Relaxed structures from a DFT study of Fe on Nb's site in Nb2O5 (C2/c)

They can include metastable forms and reference structures, such as a clean host or a free molecule. Learned potentials proposed many of the starting structures, and made any amorphous part.

A periodic cell (FeNb47O120, charge -1, atomic moments summing to 3.8 μB), relaxed in r2SCAN with forces of up to 0.10 eV/Å left:
168
Lattice="-12.7944 0 -0.0595 -3.5454 7.3394 -10.813 -3.5454 -7.3394 -10.813" pbc="T T T"
O -17.394 -0.379 -21.01
O -7.34 0.52 -20.265
O -10.217 -0.365 -19.632
O -12.767 0.286 -19.12
O -15.629 -0.285 -18.763
O -18.174 0.41 -18.414
O -11.752 -2.081 -18.263
Nb -16.357 1.288 -17.66
Nb -9.955 -1.163 -17.606
Nb -6.371 -1.14 -17.632
O -8.164 -0.445 -17.606
Nb -12.776 1.278 -17.59
O -14.576 1.999 -17.622
O -17.382 -2.061 -17.005
O -17.38 2.819 -16.969
O -10.983 0.365 -16.93
O -7.092 -2.705 -16.438
O -13.506 -0.273 -16.424
O -7.111 2.177 -16.423
O -9.955 -2.163 -16.071
O -16.383 0.289 -16.128
O -9.944 2.717 -16.047
O -12.472 -2.809 -15.562
O -6.083 -0.343 -15.571
O -12.476 2.099 -15.545
O -8.872 -4.427 -14.907
Nb -10.658 -3.708 -14.9
Nb -7.085 -3.691 -14.909
O -15.296 -1.986 -14.94
Nb -13.501 -1.277 -14.901
Nb -17.074 -1.249 -14.948
O -8.891 0.464 -14.888
Nb -10.687 1.187 -14.878
Nb -7.108 1.191 -14.892
O -15.28 2.908 -14.903
Nb -17.069 3.63 -14.918
Nb -13.506 3.664 -14.868
O -5.287 -2.797 -14.227
O -11.704 -0.373 -14.227
O -5.294 2.083 -14.216
O -11.663 4.52 -14.227
O -14.221 -4.67 -13.679
O -7.813 -2.164 -13.729
O -14.217 0.256 -13.729
O -7.806 2.734 -13.717
O -14.17 5.169 -13.682
O -17.05 -5.169 -13.391
O -10.658 -2.732 -13.357
O -17.06 -0.273 -13.407
O -17.052 4.605 -13.373
O -10.653 2.156 -13.339
O -6.771 -4.525 -12.847
O -13.207 -2.145 -12.84
O -6.79 0.36 -12.841
O -13.173 2.794 -12.847
O -6.777 5.263 -12.826
Nb -11.346 -6.087 -12.196
Nb -7.78 -6.062 -12.165
O -9.568 -5.341 -12.204
Nb -4.98 -3.63 -12.164
O -15.973 -2.947 -12.178
Nb -11.397 -1.208 -12.189
Nb -7.817 -1.187 -12.188
O -9.607 -0.474 -12.187
Nb -14.202 1.256 -12.203
Nb -4.986 1.263 -12.171
O -15.989 1.981 -12.215
Nb -11.376 3.716 -12.176
Nb -7.8 3.719 -12.179
O -9.585 4.435 -12.182
Nb -4.973 6.154 -12.164
Nb -14.197 -3.702 -12.129
Nb -14.206 6.218 -12.144
O -12.377 -4.553 -11.518
O -5.996 -2.08 -11.52
O -12.4 0.347 -11.533
O -5.996 2.812 -11.517
O -12.386 5.243 -11.543
O -8.514 -2.728 -11.023
O -14.915 -0.286 -11.036
O -8.52 2.169 -11.02
O -14.927 4.614 -11.046
O -8.505 7.073 -11.022
O -14.899 -5.281 -10.913
O -11.324 -7.052 -10.661
O -4.973 -4.611 -10.633
O -11.369 -2.181 -10.649
O -4.973 0.276 -10.64
O -11.365 2.72 -10.645
O -4.958 5.181 -10.621
O -13.891 2.077 -10.167
O -7.476 -5.255 -10.144
O -13.887 -2.824 -10.142
O -7.494 -0.361 -10.143
O -7.489 4.538 -10.14
Nb -5.55 -6.201 -9.467
O -10.289 -4.447 -9.488
Nb -12.077 -3.734 -9.483
Nb -8.487 -3.745 -9.5
O -3.906 -1.988 -9.455
Nb -14.91 -1.276 -9.501
Nb -5.693 -1.269 -9.472
O -10.298 0.454 -9.485
Nb -12.082 1.178 -9.491
Nb -8.512 1.181 -9.486
O -3.909 2.905 -9.467
Nb -14.914 3.619 -9.526
Nb -5.695 3.638 -9.466
O -10.309 5.393 -9.522
Nb -12.156 6.114 -9.51
Nb -8.536 6.084 -9.487
Fe -14.835 -6.104 -9.423
O -13.11 -5.268 -8.865
O -6.71 -2.81 -8.82
O -13.104 -0.366 -8.844
O -6.714 2.087 -8.82
O -13.115 4.524 -8.847
O -2.822 -4.566 -8.32
O -9.233 -2.174 -8.329
O -2.833 0.285 -8.3
O -9.241 2.728 -8.327
O -2.852 5.18 -8.32
O -12.089 2.166 -7.956
O -5.663 -5.165 -7.94
O -12.087 -2.741 -7.948
O -5.684 -0.274 -7.943
O -5.681 4.603 -7.924
O -14.6 -2.064 -7.468
O -14.612 2.816 -7.475
O -8.213 -4.533 -7.441
O -8.205 0.362 -7.444
Nb -6.377 -3.656 -6.783
Nb -2.826 -3.639 -6.795
O -4.621 -2.894 -6.757
Nb -12.796 -1.186 -6.797
Nb -9.216 -1.202 -6.797
O -11.009 -0.467 -6.798
Nb -6.406 1.263 -6.774
Nb -2.831 1.266 -6.764
O -4.618 1.989 -6.774
Nb -12.807 3.726 -6.816
Nb -9.233 3.715 -6.795
O -11.018 4.443 -6.808
O -13.82 0.366 -6.152
O -7.423 -2.097 -6.119
O -7.431 2.809 -6.128
O -9.956 -2.713 -5.606
O -3.548 -0.273 -5.601
O -9.955 2.183 -5.613
O -12.793 -2.165 -5.258
O -12.809 2.743 -5.275
O -6.392 0.275 -5.243
O -2.517 -2.795 -4.693
O -8.915 -0.358 -4.736
O -2.523 2.092 -4.726
O -5.324 -1.987 -4.065
Nb -7.115 -1.279 -4.083
Nb -3.539 -1.259 -4.065
O -11.729 0.461 -4.109
Nb -13.513 1.188 -4.114
Nb -9.938 1.179 -4.088
O -1.731 -0.358 -3.394
O -8.137 2.092 -3.432
O -4.237 0.28 -2.886
O -7.098 -0.281 -2.551
O -9.613 0.365 -2.048
O -12.447 -0.444 -1.428
O -2.42 0.369 -0.681

A periodic cell (FeNb47O120, charge +1, atomic moments summing to 3.7 μB), relaxed in r2SCAN with forces of up to 0.10 eV/Å left:
168
Lattice="-12.7944 0 -0.0595 -3.5454 7.3394 -10.813 -3.5454 -7.3394 -10.813" pbc="T T T"
O -17.537 -0.18 -20.92
O -7.255 0.554 -20.214
O -10.195 -0.369 -19.645
O -12.747 0.293 -19.146
O -15.61 -0.28 -18.768
O -18.165 0.412 -18.358
O -11.732 -2.078 -18.244
Nb -9.941 -1.184 -17.57
Nb -6.372 -1.153 -17.602
O -8.16 -0.443 -17.586
Nb -16.335 1.262 -17.633
Nb -12.764 1.271 -17.609
O -14.555 2 -17.639
O -17.38 -2.07 -16.984
O -17.37 2.805 -16.979
O -10.972 0.355 -16.928
O -13.5 -0.274 -16.453
O -7.098 -2.708 -16.423
O -7.106 2.163 -16.429
O -16.355 0.278 -16.1
O -9.941 2.717 -16.055
O -9.927 -2.165 -16.035
O -12.457 -2.796 -15.554
O -6.072 -0.351 -15.551
O -12.466 2.084 -15.563
O -8.876 -4.428 -14.881
Nb -10.66 -3.708 -14.884
Nb -7.088 -3.697 -14.897
O -15.279 -1.983 -14.919
Nb -17.066 -1.259 -14.926
Nb -13.493 -1.256 -14.92
O -8.883 0.458 -14.873
Nb -10.664 1.185 -14.878
Nb -7.095 1.186 -14.889
O -15.277 2.896 -14.93
Nb -17.062 3.62 -14.936
Nb -13.49 3.621 -14.918
O -5.284 -2.806 -14.21
O -11.687 -0.367 -14.218
O -5.299 2.085 -14.218
O -11.702 4.543 -14.233
O -14.201 0.284 -13.752
O -14.245 5.177 -13.769
O -14.226 -4.67 -13.667
O -7.805 -2.162 -13.722
O -7.82 2.729 -13.724
O -17.059 -5.175 -13.391
O -17.057 -0.277 -13.391
O -10.672 2.181 -13.354
O -17.06 4.6 -13.397
O -10.664 -2.723 -13.346
O -13.203 -2.105 -12.86
O -13.191 2.823 -12.865
O -6.776 -4.528 -12.838
O -6.784 0.361 -12.837
O -6.785 5.249 -12.845
Nb -11.354 -6.086 -12.211
Nb -7.766 -6.074 -12.171
O -9.578 -5.37 -12.159
Nb -14.157 -3.62 -12.171
Nb -4.974 -3.632 -12.167
O -15.97 -2.959 -12.161
Nb -11.357 -1.17 -12.19
Nb -7.789 -1.189 -12.18
O -9.585 -0.459 -12.166
Nb -14.205 1.267 -12.216
Nb -4.985 1.268 -12.165
O -15.988 1.989 -12.225
Nb -11.397 3.736 -12.192
Nb -7.813 3.708 -12.188
O -9.602 4.435 -12.188
Nb -4.986 6.139 -12.177
Nb -14.241 6.157 -12.248
O -12.407 -4.556 -11.526
O -5.992 -2.087 -11.512
O -12.392 0.366 -11.544
O -6.003 2.808 -11.516
O -12.427 5.289 -11.507
O -14.911 -0.281 -11.052
O -8.506 -2.736 -11.025
O -8.518 2.173 -11.017
O -14.919 4.692 -11.01
O -8.508 7.053 -11.021
O -14.896 -5.265 -10.827
O -11.395 -2.182 -10.66
O -11.377 2.738 -10.667
O -11.44 -7.064 -10.649
O -4.944 -4.629 -10.631
O -4.974 0.28 -10.631
O -4.96 5.177 -10.627
O -13.905 -2.836 -10.152
O -13.893 2.099 -10.179
O -7.446 -5.262 -10.127
O -7.489 -0.362 -10.136
O -7.476 4.531 -10.14
Nb -5.54 -6.179 -9.468
O -10.292 -4.44 -9.49
Nb -12.075 -3.724 -9.499
Nb -8.48 -3.743 -9.501
O -3.903 -1.987 -9.457
Nb -14.916 -1.262 -9.513
Nb -5.69 -1.26 -9.461
O -10.301 0.47 -9.492
Nb -12.085 1.185 -9.502
Nb -8.507 1.183 -9.484
O -3.896 2.904 -9.477
Nb -14.91 3.63 -9.509
Nb -5.685 3.628 -9.463
Nb -12 6.058 -9.484
Nb -8.438 6.1 -9.476
O -10.254 5.346 -9.449
Fe -14.858 -6.047 -9.316
O -13.162 -5.287 -8.861
O -13.106 -0.362 -8.852
O -13.115 4.569 -8.856
O -6.704 -2.811 -8.817
O -6.707 2.084 -8.816
O -2.793 -4.637 -8.332
O -9.218 -2.175 -8.331
O -2.835 0.282 -8.299
O -9.225 2.724 -8.314
O -2.857 5.182 -8.301
O -12.096 -2.748 -7.96
O -12.094 2.187 -7.976
O -5.649 -5.177 -7.948
O -5.681 -0.28 -7.926
O -5.68 4.604 -7.924
O -14.61 -2.083 -7.476
O -14.609 2.826 -7.489
O -8.187 -4.534 -7.443
O -8.199 0.362 -7.445
Nb -6.396 -3.637 -6.777
Nb -2.823 -3.639 -6.777
O -4.607 -2.914 -6.786
Nb -12.798 -1.179 -6.806
Nb -9.22 -1.192 -6.805
O -11.011 -0.469 -6.814
Nb -6.405 1.266 -6.768
Nb -2.83 1.273 -6.767
O -4.617 1.991 -6.772
Nb -12.8 3.723 -6.801
Nb -9.223 3.718 -6.788
O -11.012 4.442 -6.798
O -13.826 0.365 -6.162
O -7.415 -2.088 -6.118
O -7.425 2.81 -6.11
O -9.941 -2.728 -5.633
O -3.561 -0.269 -5.604
O -9.952 2.196 -5.603
O -12.799 -2.167 -5.272
O -12.803 2.734 -5.273
O -6.396 0.284 -5.232
O -2.531 -2.816 -4.755
O -8.918 -0.35 -4.743
O -2.524 2.091 -4.731
O -5.334 -1.986 -4.078
Nb -7.118 -1.266 -4.085
Nb -3.543 -1.264 -4.08
O -11.734 0.457 -4.124
Nb -13.521 1.181 -4.113
Nb -9.95 1.182 -4.088
O -1.747 -0.369 -3.414
O -8.139 2.084 -3.399
O -4.243 0.276 -2.89
O -7.107 -0.287 -2.535
O -9.639 0.346 -2.038
O -12.47 -0.44 -1.443
O -2.429 0.359 -0.681

A periodic cell (FeNb47O120, charge +3, atomic moments summing to 2 μB), relaxed in r2SCAN with forces of up to 0.11 eV/Å left:
168
Lattice="-12.7944 0 -0.0595 -3.5454 7.3394 -10.813 -3.5454 -7.3394 -10.813" pbc="T T T"
O -7.305 0.594 -20.033
O -10.19 -0.356 -19.635
O -12.757 0.298 -19.186
O -15.715 -0.258 -18.853
O -11.709 -2.076 -18.234
O -18.227 0.448 -18.235
O -8.149 -0.453 -17.553
Nb -16.284 1.28 -17.611
Nb -12.728 1.251 -17.64
O -14.523 2.002 -17.636
Nb -6.413 -1.277 -17.516
Nb -9.924 -1.209 -17.547
O -17.365 -2.078 -16.974
O -17.363 2.8 -16.961
O -10.954 0.356 -16.939
O -13.504 -0.28 -16.522
O -7.119 -2.765 -16.413
O -7.097 2.167 -16.436
O -16.327 0.256 -16.102
O -9.944 2.737 -16.056
O -9.902 -2.17 -16.005
O -12.444 -2.782 -15.553
O -12.442 2.055 -15.583
O -6.053 -0.371 -15.531
Nb -13.48 -1.22 -14.968
Nb -13.452 3.585 -14.971
Nb -10.668 -3.708 -14.872
O -15.246 -1.987 -14.9
Nb -17.041 -1.268 -14.914
O -8.855 0.459 -14.867
Nb -10.628 1.179 -14.885
Nb -7.061 1.186 -14.895
O -15.25 2.863 -14.942
Nb -17.01 3.603 -14.927
O -8.877 -4.443 -14.836
Nb -7.092 -3.742 -14.84
O -5.267 -2.821 -14.197
O -11.659 -0.362 -14.23
O -5.277 2.08 -14.224
O -11.719 4.555 -14.243
O -14.289 5.15 -13.883
O -14.178 0.312 -13.791
O -14.213 -4.657 -13.666
O -7.786 -2.164 -13.72
O -7.799 2.728 -13.73
O -17.045 -5.182 -13.38
O -17.032 -0.286 -13.382
O -10.665 2.186 -13.358
O -17.055 4.592 -13.395
O -10.672 -2.722 -13.334
O -13.183 -2.027 -12.928
O -13.192 2.842 -12.878
O -6.773 -4.535 -12.818
O -6.758 0.362 -12.839
O -6.781 5.26 -12.836
Nb -14.228 6.078 -12.361
Nb -14.076 -3.505 -12.25
Nb -11.38 -6.115 -12.212
Nb -4.941 -3.631 -12.171
Nb -7.746 -1.185 -12.183
Nb -11.306 -1.138 -12.192
Nb -14.187 1.273 -12.239
Nb -4.964 1.272 -12.16
O -15.967 1.995 -12.224
Nb -11.383 3.722 -12.208
Nb -7.803 3.7 -12.194
O -9.597 4.435 -12.186
Nb -4.985 6.134 -12.173
Nb -7.785 -6.066 -12.131
O -9.612 -5.394 -12.107
O -15.932 -3.001 -12.145
O -9.549 -0.442 -12.147
O -12.377 0.377 -11.561
O -12.505 -4.602 -11.513
O -5.981 -2.102 -11.512
O -5.985 2.815 -11.517
O -12.428 5.306 -11.484
O -14.892 -0.3 -11.078
O -8.521 -2.734 -11.034
O -8.51 2.179 -11.018
O -14.881 4.738 -11.004
O -8.505 7.036 -11.021
O -14.742 -5.867 -10.828
O -11.462 -2.199 -10.694
O -11.377 2.754 -10.668
O -11.545 -7.096 -10.644
O -4.899 -4.65 -10.635
O -4.967 0.286 -10.628
O -4.942 5.183 -10.62
O -14.285 -7.024 -10.434
O -13.973 -2.904 -10.188
O -13.887 2.106 -10.193
O -7.457 -5.244 -10.117
O -7.479 -0.36 -10.137
O -7.451 4.527 -10.145
Nb -5.619 -6.115 -9.463
O -10.338 -4.425 -9.503
Nb -12.128 -3.728 -9.495
Nb -8.531 -3.696 -9.494
O -3.904 -1.976 -9.476
Nb -14.924 -1.259 -9.531
Nb -5.693 -1.248 -9.45
O -10.298 0.47 -9.504
Nb -12.082 1.182 -9.508
Nb -8.502 1.188 -9.488
O -3.863 2.919 -9.473
Nb -14.878 3.644 -9.518
Nb -5.657 3.618 -9.463
Nb -11.881 5.973 -9.488
Nb -8.363 6.095 -9.471
O -10.178 5.281 -9.386
Fe -15.024 -5.969 -8.908
O -13.108 -0.369 -8.867
O -13.081 4.563 -8.868
O -13.26 -5.242 -8.772
O -6.716 -2.8 -8.821
O -6.696 2.088 -8.814
O -2.907 -4.511 -8.297
O -9.233 -2.155 -8.343
O -2.834 0.285 -8.312
O -9.217 2.722 -8.312
O -2.815 5.201 -8.298
O -12.106 -2.721 -7.985
O -12.088 2.175 -7.975
O -5.683 -5.146 -7.934
O -5.675 -0.277 -7.911
O -5.661 4.614 -7.929
O -14.617 -2.07 -7.473
O -14.6 2.832 -7.497
O -8.189 -4.514 -7.448
O -8.196 0.368 -7.443
Nb -6.429 -3.61 -6.769
O -4.614 -2.875 -6.775
Nb -12.792 -1.163 -6.806
Nb -9.229 -1.168 -6.804
O -11.012 -0.444 -6.805
Nb -6.399 1.274 -6.761
Nb -2.825 1.278 -6.782
O -4.611 1.995 -6.763
Nb -12.782 3.708 -6.799
Nb -9.216 3.719 -6.791
O -11.008 4.454 -6.804
Nb -2.841 -3.503 -6.601
O -13.827 0.371 -6.166
O -7.423 -2.066 -6.113
O -7.419 2.817 -6.096
O -9.925 -2.749 -5.675
O -3.552 -0.267 -5.596
O -9.944 2.213 -5.602
O -12.811 -2.175 -5.287
O -12.792 2.732 -5.264
O -6.398 0.295 -5.217
O -8.923 -0.344 -4.756
O -2.539 -2.803 -4.72
O -2.52 2.085 -4.715
O -5.342 -1.975 -4.068
Nb -7.123 -1.249 -4.083
O -11.731 0.45 -4.133
Nb -13.513 1.179 -4.108
Nb -9.958 1.189 -4.091
Nb -3.573 -1.197 -4.034
O -1.751 -0.36 -3.406
O -8.141 2.083 -3.368
O -4.272 0.306 -2.879
O -7.111 -0.291 -2.51
O -9.643 0.303 -2.091
O -12.448 -0.483 -1.482
O -2.434 0.363 -0.675

A periodic cell (FeNb47O120, charge -2, atomic moments summing to 4.9 μB), relaxed in r2SCAN with forces of up to 0.11 eV/Å left:
168
Lattice="-12.7944 0 -0.0595 -3.5454 7.3394 -10.813 -3.5454 -7.3394 -10.813" pbc="T T T"
O -17.409 -0.386 -21.014
O -7.419 0.455 -20.267
O -10.251 -0.371 -19.624
O -12.791 0.269 -19.11
O -15.624 -0.294 -18.754
O -11.761 -2.091 -18.26
O -18.152 0.352 -18.276
Nb -9.959 -1.165 -17.604
Nb -6.376 -1.16 -17.601
O -8.173 -0.453 -17.581
Nb -16.371 1.262 -17.633
Nb -12.795 1.252 -17.571
O -14.577 1.979 -17.589
O -17.378 -2.089 -16.971
O -17.378 2.809 -16.956
O -10.976 0.361 -16.923
O -7.097 -2.725 -16.421
O -13.485 -0.288 -16.39
O -7.103 2.156 -16.411
O -9.957 -2.176 -16.075
O -16.365 0.276 -16.085
O -9.945 2.711 -16.04
O -12.471 -2.834 -15.568
O -6.087 -0.371 -15.531
O -12.475 2.094 -15.536
O -8.871 -4.45 -14.906
Nb -10.654 -3.716 -14.902
Nb -7.09 -3.708 -14.892
O -15.292 -2.005 -14.927
Nb -17.067 -1.263 -14.928
Nb -13.493 -1.315 -14.862
O -8.89 0.452 -14.88
Nb -10.686 1.177 -14.87
Nb -7.106 1.171 -14.876
O -15.286 2.902 -14.895
Nb -17.077 3.621 -14.915
Nb -13.508 3.651 -14.87
O -5.294 -2.811 -14.217
O -11.695 -0.37 -14.241
O -5.296 2.073 -14.206
O -11.672 4.515 -14.227
O -14.188 -4.621 -13.773
O -7.822 -2.181 -13.721
O -14.225 0.259 -13.728
O -7.813 2.724 -13.712
O -14.179 5.166 -13.692
O -17.05 -5.169 -13.395
O -10.641 -2.75 -13.362
O -17.066 -0.287 -13.387
O -17.062 4.601 -13.374
O -10.658 2.155 -13.334
O -13.173 -2.115 -12.861
O -6.778 -4.535 -12.843
O -6.801 0.35 -12.83
O -13.179 2.792 -12.846
O -6.786 5.254 -12.825
Nb -11.364 -6.07 -12.199
Nb -7.795 -6.069 -12.17
O -9.576 -5.344 -12.205
Nb -4.982 -3.618 -12.165
O -16.001 -2.886 -12.233
Nb -11.456 -1.248 -12.184
Nb -7.858 -1.191 -12.184
O -9.63 -0.496 -12.209
Nb -4.995 1.248 -12.162
Nb -14.209 1.251 -12.202
O -16.001 1.972 -12.21
Nb -11.382 3.709 -12.176
Nb -7.807 3.71 -12.175
O -9.59 4.431 -12.181
Nb -14.206 6.211 -12.155
Nb -4.981 6.15 -12.162
Nb -14.282 -3.79 -12.124
O -12.352 -4.527 -11.539
O -6.013 -2.09 -11.512
O -12.412 0.35 -11.526
O -6.008 2.8 -11.512
O -12.391 5.241 -11.55
O -14.893 -5.202 -11.077
O -14.932 4.605 -11.051
O -8.53 -2.735 -11.012
O -14.928 -0.288 -11.037
O -8.53 2.154 -11.024
O -8.52 7.064 -11.019
O -11.342 -7.049 -10.666
O -4.975 -4.614 -10.638
O -11.364 -2.176 -10.631
O -4.982 0.266 -10.629
O -11.372 2.717 -10.643
O -4.973 5.164 -10.628
O -7.504 -5.259 -10.153
O -13.889 -2.818 -10.161
O -13.899 2.076 -10.16
O -7.507 -0.374 -10.141
O -7.504 4.526 -10.136
Fe -14.881 -6.152 -9.466
Nb -5.581 -6.204 -9.474
O -10.304 -4.455 -9.479
Nb -12.105 -3.759 -9.48
Nb -8.512 -3.755 -9.491
O -3.914 -2.003 -9.465
Nb -14.915 -1.29 -9.511
Nb -5.704 -1.291 -9.475
O -10.307 0.445 -9.486
Nb -12.095 1.168 -9.497
Nb -8.523 1.169 -9.488
O -3.917 2.896 -9.465
Nb -14.924 3.625 -9.52
Nb -5.704 3.625 -9.465
O -10.322 5.383 -9.519
Nb -12.158 6.116 -9.507
Nb -8.545 6.079 -9.482
O -13.085 -5.272 -8.829
O -6.722 -2.822 -8.818
O -13.117 -0.373 -8.843
O -6.719 2.072 -8.824
O -13.117 4.521 -8.842
O -2.828 -4.616 -8.322
O -9.239 -2.183 -8.316
O -2.844 0.267 -8.297
O -9.24 2.724 -8.339
O -2.847 5.163 -8.304
O -12.091 -2.741 -7.953
O -12.091 2.156 -7.962
O -5.679 -5.178 -7.934
O -5.695 -0.291 -7.946
O -5.687 4.6 -7.93
O -14.609 -2.09 -7.475
O -14.612 2.8 -7.471
O -8.225 -4.55 -7.434
O -8.213 0.353 -7.447
Nb -6.391 -3.673 -6.782
Nb -2.833 -3.671 -6.805
O -4.624 -2.919 -6.767
Nb -12.8 -1.205 -6.802
Nb -9.22 -1.205 -6.788
O -11.017 -0.477 -6.793
Nb -6.407 1.251 -6.779
Nb -2.831 1.251 -6.764
O -4.62 1.976 -6.776
Nb -12.809 3.713 -6.813
Nb -9.232 3.704 -6.798
O -11.018 4.427 -6.801
O -13.826 0.35 -6.152
O -7.43 -2.108 -6.124
O -7.427 2.796 -6.14
O -9.945 2.146 -5.656
O -9.962 -2.723 -5.606
O -3.557 -0.285 -5.6
O -12.799 -2.175 -5.256
O -12.801 2.719 -5.279
O -6.393 0.265 -5.247
O -2.526 -2.808 -4.694
O -8.916 -0.366 -4.738
O -2.524 2.078 -4.721
O -5.334 -1.997 -4.07
Nb -7.129 -1.278 -4.08
Nb -3.551 -1.274 -4.066
O -11.73 0.452 -4.108
Nb -13.517 1.176 -4.11
Nb -9.948 1.195 -4.096
O -1.74 -0.367 -3.392
O -8.124 2.073 -3.443
O -4.249 0.269 -2.89
O -7.102 -0.288 -2.549
O -9.621 0.369 -2.055
O -12.453 -0.453 -1.428
O -2.442 0.358 -0.688

A periodic cell (FeNb47O120, atomic moments summing to 2.8 μB), relaxed in r2SCAN:
168
Lattice="-12.7944 0 -0.0595 -3.5454 7.3394 -10.813 -3.5454 -7.3394 -10.813" pbc="T T T"
O -17.476 -0.261 -20.931
O -7.254 0.545 -20.243
O -10.205 -0.362 -19.641
O -12.755 0.296 -19.126
O -15.607 -0.278 -18.751
O -18.141 0.391 -18.363
O -11.751 -2.074 -18.255
Nb -9.952 -1.163 -17.589
Nb -6.368 -1.144 -17.612
O -8.162 -0.442 -17.594
Nb -16.346 1.263 -17.629
Nb -12.774 1.28 -17.592
O -14.566 2.002 -17.632
O -17.372 -2.065 -16.983
O -17.364 2.809 -16.976
O -10.98 0.367 -16.92
O -7.088 -2.704 -16.421
O -13.503 -0.268 -16.434
O -7.095 2.155 -16.431
O -9.947 -2.158 -16.057
O -16.353 0.288 -16.092
O -9.94 2.72 -16.049
O -12.468 -2.801 -15.556
O -6.071 -0.351 -15.548
O -12.476 2.102 -15.544
O -8.874 -4.425 -14.892
Nb -10.657 -3.704 -14.893
Nb -7.083 -3.699 -14.9
O -15.282 -1.988 -14.917
Nb -17.067 -1.26 -14.927
Nb -13.495 -1.264 -14.909
O -8.89 0.465 -14.873
Nb -10.68 1.196 -14.869
Nb -7.101 1.183 -14.887
O -15.277 2.908 -14.912
Nb -17.068 3.625 -14.931
Nb -13.501 3.655 -14.879
O -5.281 -2.806 -14.213
O -11.696 -0.364 -14.217
O -5.295 2.082 -14.216
O -11.686 4.543 -14.22
O -14.218 -4.664 -13.677
O -7.808 -2.168 -13.719
O -14.209 0.271 -13.738
O -7.815 2.727 -13.717
O -14.205 5.192 -13.699
O -17.048 -5.172 -13.399
O -10.663 -2.723 -13.352
O -17.055 -0.279 -13.391
O -17.055 4.605 -13.393
O -10.67 2.182 -13.34
O -13.203 -2.121 -12.853
O -6.768 -4.53 -12.841
O -6.784 0.354 -12.836
O -13.185 2.816 -12.846
O -6.783 5.249 -12.84
Nb -11.344 -6.083 -12.202
Nb -7.772 -6.073 -12.171
O -9.565 -5.347 -12.185
Nb -14.167 -3.649 -12.16
Nb -4.972 -3.639 -12.165
O -15.965 -2.956 -12.177
Nb -11.371 -1.186 -12.187
Nb -7.798 -1.195 -12.179
O -9.593 -0.468 -12.168
Nb -14.205 1.262 -12.207
Nb -4.987 1.266 -12.166
O -15.989 1.986 -12.219
Nb -11.396 3.741 -12.173
Nb -7.813 3.711 -12.181
O -9.599 4.44 -12.178
Nb -4.984 6.144 -12.174
Nb -14.226 6.218 -12.175
O -12.395 -4.549 -11.525
O -5.99 -2.09 -11.515
O -12.397 0.354 -11.539
O -6.003 2.809 -11.516
O -12.416 5.286 -11.513
O -14.913 -0.289 -11.052
O -8.508 -2.74 -11.02
O -8.524 2.167 -11.018
O -14.922 4.655 -11.026
O -8.507 7.067 -11.017
O -14.89 -5.278 -10.868
O -11.358 -7.041 -10.655
O -11.385 -2.19 -10.656
O -11.378 2.735 -10.652
O -4.945 -4.629 -10.635
O -4.972 0.277 -10.634
O -4.965 5.181 -10.625
O -13.89 -2.834 -10.153
O -13.894 2.085 -10.17
O -7.447 -5.261 -10.133
O -7.493 -0.366 -10.136
O -7.497 4.535 -10.136
Nb -5.525 -6.2 -9.464
O -10.287 -4.45 -9.492
Nb -8.476 -3.753 -9.5
Nb -12.071 -3.739 -9.498
O -3.902 -1.994 -9.463
Nb -14.912 -1.274 -9.515
Nb -5.689 -1.265 -9.466
O -10.303 0.457 -9.491
Nb -12.088 1.181 -9.495
Nb -8.514 1.178 -9.484
O -3.906 2.908 -9.472
Nb -14.915 3.63 -9.518
Nb -5.696 3.636 -9.463
O -10.313 5.405 -9.489
Nb -12.12 6.115 -9.492
Nb -8.509 6.09 -9.479
Fe -14.798 -6.108 -9.405
O -13.135 -5.302 -8.887
O -13.104 -0.371 -8.853
O -6.704 -2.811 -8.818
O -6.715 2.086 -8.817
O -13.116 4.548 -8.844
O -2.751 -4.671 -8.346
O -9.223 -2.188 -8.325
O -2.832 0.275 -8.303
O -9.236 2.726 -8.321
O -2.855 5.17 -8.296
O -5.649 -5.174 -7.951
O -12.088 -2.757 -7.962
O -12.087 2.172 -7.966
O -5.682 -0.279 -7.933
O -5.687 4.61 -7.926
O -14.6 -2.099 -7.485
O -14.606 2.814 -7.48
O -8.193 -4.533 -7.439
O -8.205 0.359 -7.442
Nb -2.811 -3.675 -6.817
Nb -6.382 -3.645 -6.779
O -4.596 -2.928 -6.796
Nb -12.797 -1.19 -6.81
Nb -9.217 -1.201 -6.802
O -11.011 -0.476 -6.811
Nb -6.406 1.268 -6.772
Nb -2.829 1.268 -6.77
O -4.617 1.989 -6.774
Nb -12.802 3.725 -6.808
Nb -9.228 3.717 -6.791
O -11.013 4.441 -6.796
O -13.82 0.358 -6.163
O -7.414 -2.094 -6.12
O -7.427 2.813 -6.119
O -9.948 -2.715 -5.61
O -3.554 -0.276 -5.608
O -9.948 2.185 -5.612
O -12.792 -2.171 -5.273
O -12.8 2.732 -5.278
O -6.396 0.283 -5.237
O -2.526 -2.817 -4.749
O -8.914 -0.356 -4.743
O -2.521 2.087 -4.73
O -5.329 -1.989 -4.077
Nb -7.114 -1.268 -4.083
Nb -3.537 -1.272 -4.083
O -11.723 0.457 -4.118
Nb -13.51 1.179 -4.118
Nb -9.936 1.18 -4.09
O -1.738 -0.368 -3.412
O -8.135 2.097 -3.422
O -4.238 0.271 -2.888
O -7.096 -0.277 -2.544
O -9.616 0.37 -2.046
O -12.465 -0.43 -1.437
O -2.419 0.364 -0.683
